{"formula": "InS", "sg": "R-3m", "xc": "r2SCAN+rVV10", "volume [Å³ per atom]": 23.4, "measured": "InS (Pnnm): volume = 23.29 Å³/atom (diffraction)"}
{"formula": "PbCl2-type BaI2", "xc": "r2SCAN+rVV10", "theoretical least direct gap [eV]": 3.65}
{"formula": "LiCaGa3", "sg": "R-3m", "xc": "DFT (r2SCAN)", "density [g/cm³]": 4.59, "energy above competing phases [meV/atom]": 0, "cohesive energy [eV/atom]": 2.94, "states at Fermi level [per eV per atom]": 0.12}
{"formula": "La6TlIn", "sg": "Fm-3m", "xc": "r2SCAN+rVV10", "density [g/cm³]": 7.49, "energy above competing phases [meV/atom]": 2, "cohesive energy [eV/atom]": 4.16, "states at Fermi level [per eV per atom]": 1.19}
{"formula": "Cu4HfS4", "sg": "P-43m", "xc": "PBEsol, Reuss's bound at 300 K", "Reuss bulk modulus at 300 K by PBEsol [GPa]": 80.9}
{"formula": "Li2Al7Si3As4", "sg": "I-4m2", "xc": "DFT (r2SCAN)", "formation energy [eV per atom]": -0.35}
{"formula": "TiGePo", "sg": "P4/nmm", "xc": "r2SCAN+rVV10", "volume [Å³ per atom]": 22.5}
{"formula": "La3Ge2Cl", "sg": "Immm", "xc": "DFT (r2SCAN)", "formation energy [eV per atom]": -1.41}
{"formula": "HfNiP8", "sg": "P-31c", "xc": "a learned potential, on a structure that the potential relaxed and DFT didn't", "volume by a learned potential, on a structure that it relaxed and DFT didn't [Å³ per atom]": 15.86, "formation energy by a learned potential, on a structure that it relaxed and DFT didn't [eV per atom]": -0.429, "energy above rivals by a learned potential, on a structure that it relaxed and DFT didn't [meV per atom]": 20}
{"formula": "Zr2GaN", "sg": "P63/mmc", "xc": "DFT (r2SCAN)", "density [g/cm³]": 6.86, "energy above competing phases [meV/atom]": 61, "cohesive energy [eV/atom]": 6.02, "states at Fermi level [per eV per atom]": 0.31}
{"formula": "Zr6AuBi", "sg": "Pm-3", "xc": "DFT (r2SCAN)", "net magnetic moment [μB per atom]": 0.00}
{"formula": "ZrIrSn", "sg": "Pnma", "xc": "DFT (r2SCAN)", "formation energy [eV per atom]": -0.76}
{"formula": "Li8AlN", "sg": "P3m1", "xc": "DFT (r2SCAN)", "states at Fermi level [per eV per atom]": 0.37}
{"formula": "NH4Na2I3", "sg": "Imm2", "xc": "DFT (r2SCAN)", "density [g/cm³]": 3.14, "energy above competing phases [meV/atom]": 28, "cohesive energy [eV/atom]": 2.86}
{"formula": "CsAuCl3", "sg": "P4/mbm", "xc": "r2SCAN+rVV10", "formation energy [eV per atom]": -1.31}
{"formula": "Cs2HgTe2", "sg": "I4/mmm", "xc": "DFT (r2SCAN)", "net magnetic moment [μB per atom]": 0.00}
{"formula": "Li2GaAlO4", "sg": "Pc", "xc": "r2SCAN+rVV10", "theoretical band gap [eV]": 4.91}
{"formula": "Y2O3", "sg": "R-3c", "xc": "r2SCAN, of the electrons alone, at long wavelengths", "refractive index": 1.965, "birefringence": 0.052, "measured": "Y2O3 (Ia-3): refractive index = 1.92 (mean index)"}
{"formula": "Ni4Be3Ge", "sg": "P4/mmm", "xc": "DFT (r2SCAN)", "volume [Å³ per atom]": 9.6}
{"formula": "Li3ZnNCl2", "sg": "R3m", "xc": "r2SCAN+D4", "volume [Å³ per atom]": 14.5}
{"formula": "CoPS", "sg": "Pmn21", "case": "temperature: 300", "xc": "DFT (r2SCAN)", "lattice thermal conductivity in its best direction at 300 K by the Boltzmann equation in r2SCAN [W/(m K)]": 84.08, "lattice thermal conductivity in its worst direction at 300 K by the Boltzmann equation in r2SCAN [W/(m K)]": 54.59, "ratio of the best direction's lattice thermal conductivity to the worst's at 300 K by the Boltzmann equation in r2SCAN": 1.54, "mean lattice thermal conductivity with one isotope of each element at 300 K by the Boltzmann equation in r2SCAN [W/(m K)]": 69.74, "mean width of the phonons, as a share of their frequency, at 300 K by the Boltzmann equation in r2SCAN [%]": 0.1, "share of the lattice thermal conductivity that is tunnelling between modes at 300 K by the Boltzmann equation in r2SCAN [%]": 0.0}
{"formula": "Cs2Mo3P3", "sg": "P-6m2", "xc": "r2SCAN+rVV10", "density [g/cm³]": 5.13, "energy above competing phases [meV/atom]": 80, "cohesive energy [eV/atom]": 4.26, "states at Fermi level [per eV per atom]": 0.58}
{"formula": "CrSBr", "sg": "Pmmn", "xc": "hybrid DFT (HSE06)", "theoretical least direct gap [eV]": 1.78, "measured": "optical gap = 1.34 eV (295 K, exciton resonance from polarised reflectance)"}
{"formula": "PdInGaTe3", "sg": "P3m1", "xc": "linear response in r2SCAN", "electron-phonon coupling λ in r2SCAN": 0.82}
{"formula": "RbCuO2", "sg": "Cmcm", "xc": "r2SCAN with independent particles and HSE06's gap, where absorption reaches 1 per μm", "remark": "by direct transitions alone, 0.48 eV above the indirect gap", "photon energy at which absorption reaches 1 per μm [eV]": 3.50}
{"formula": "Rh2MnIn", "sg": "Fm-3m", "xc": "DFT (r2SCAN)", "largest atomic moment [μB]": 4.03, "magnetisation [T]": 0.00, "size of the spin polarisation at Fermi level [%]": 0.0, "lead of parallel spins over the best other order [meV per magnetic atom]": -14}
{"formula": "Y2Cu6Zn11", "sg": "R-3m", "xc": "DFT (r2SCAN)", "net magnetic moment [μB per atom]": 0.00}
{"formula": "Na5Co2Al3O10", "sg": "R-3m", "xc": "hybrid DFT (HSE06)", "theoretical least direct gap [eV]": 4.38}
{"formula": "K3VSe4", "sg": "I-43m", "xc": "DFT (r2SCAN)", "net magnetic moment [μB per atom]": 0.00}
{"formula": "NaTaO2", "sg": "P63/mmc", "xc": "DFT (r2SCAN)", "net magnetic moment [μB per atom]": 0.00}
{"formula": "Hg2GeSe4", "sg": "I-4", "xc": "DFT (r2SCAN)", "volume [Å³ per atom]": 27.2, "measured": "volume = 25.93 Å³/atom (diffraction)"}
{"formula": "Pd3Pt2ZnSe", "sg": "Pmm2", "xc": "DFT-PBEsol", "net magnetic moment [μB per atom]": 0.00}